Computed values

Calculations on the (112̄0) facet of AlGaMgO₄ in R3m (t_film = 6.3 Å) with PBEsol yield an ionization potential of 6.18 eV.

With PBE, we obtain for the (001) surface of SnGeO4 in P21/c (5.1 Å film) an ionization potential of 7.37 eV.

With WC, we obtain for the (001) facet of cubic ScN (t_film = 6.8 Å) an ionization potential of 3.50 eV.

Measurements on GaSe (P-6m2) find an ionisation energy of 5.4 eV (ultraviolet photoemission in ultrahigh vacuum). Calculations on a sheet of GaSe in P-6m2 (2 layers) with r2SCAN+rVV10 yield an ionization potential of 5.73 eV.

Calculations on a 2D form of Zr₂S₂TeSe with PBE yield an ionization potential of 5.01 eV.

As measured, SiO2 (amorphous) has an ionisation energy of 9.4 eV. With BLYP+D3(BJ), we obtain for the (010) facet of SiO₂ in Cc (t_film = 13.2 Å) an ionization potential of 6.27 eV.

Calculations on the (110) surface of HfZrO4 in I41/a (7.1 Å film) with r2SCAN yield an ionization potential of 5.95 eV.

Calculations on a sheet of PbBrI in R3m (3 layers) with LDA (remark: doubtful) yield an ionization potential of 6.67 eV.

Calculations on the (112̄0) facet of Al₂GaP₂As in P3m1 (t_film = 3.9 Å) with LDA yield an ionization potential of 5.83 eV.

Calculations on a 2D form of FePSe₃ in R3̄ (1-layer) with LDA (remark: doubtful) yield an ionization potential of 4.99 eV.

With WC, we obtain for the (11-20) surface of CdZnTe2 in P3m1 (4.5 Å film) an ionization potential of 5.69 eV.

With PBE, we obtain for a sheet of MgH2O2 an ionization potential of 4.52 eV.